Calculated properties

Formula; Symmetry; Case; experiment; Theory; Result
DyGaO3; Pnma; -; -; HSE06 hybrid DFT; BTE-calculated κ_latt in the direction of easiest heat flow at 300 K (DFT-HSE06) 6.75 W/mK
Cd4ZnSe5; I-4; temperature: 300; -; derived from AMSET without the carriers' screening of phonons (r2SCAN's bands fitted to HSE06's, with spin-orbit coupling), and from the phonons' Boltzmann equation (r2SCAN); ZT_max (n-type, T = 900 K, κ_ph scaled from 300 K) 0.249
NaZnAl; Pnma; -; -; r2SCAN meta-GGA; B_0 43 GPa
Zr8O2N3; R-3m; temperature: 300, mass of: O, mass: 21.0; -; Boltzmann equation in r2SCAN, with O's mass set to 21; "average phonon linewidth-to-frequency ratio at 300 K from the r2SCAN Boltzmann transport equation with the mass of one element modified 0.60 %; wave-like tunneling fraction of the lattice thermal conductivity at 300 K from the Boltzmann transport equation in r2SCAN with the mass of one element altered 1.00 %; 4-phonon to total scattering rate ratio τ_4ph⁻¹/τ_tot⁻¹ for heat-carrying modes with one element's mass rescaled (phonon BTE, r2SCAN, 300 K) 4.0 %; phonon MFP at 50% κ_L accumulation at 300 K from the r2SCAN BTE with the atomic mass of one element modified 65.0 nm"
GaAl3N4; Pm; -; GaAl3N4 (alloy, P63mc): band gap = 5.2 eV (film, doped, 295 K, photoluminescence); HSE06 hybrid DFT; calculated band-gap energy 4.93 eV
Zr2GeTe; P63/mmc; spin-orbit: if heavy; -; the Boltzmann equation for a metal (r2SCAN, scaled by Ziman's formula, with PBEsol's spin-orbit correction); electrical resistivity due to phonon scattering at 77 K in the Ziman approximation, using r2SCAN with any correction for spin-orbit interaction 4.97 uOhm cm
In2PbSe; I-42d; -; -; r2SCAN with spin-orbit coupling; E_inv (r2SCAN, negative for inverted bands) -1.23 eV
WRu4Ga3; Im-3m; -; -; r2SCAN meta-GGA; "D_calc 11.96 g cm⁻³; formation energy with respect to competing phases 36 meV/atom; atomisation energy per atom 5.51 eV atom⁻¹; electronic DOS g(E_F) 0.49 per eV per atom"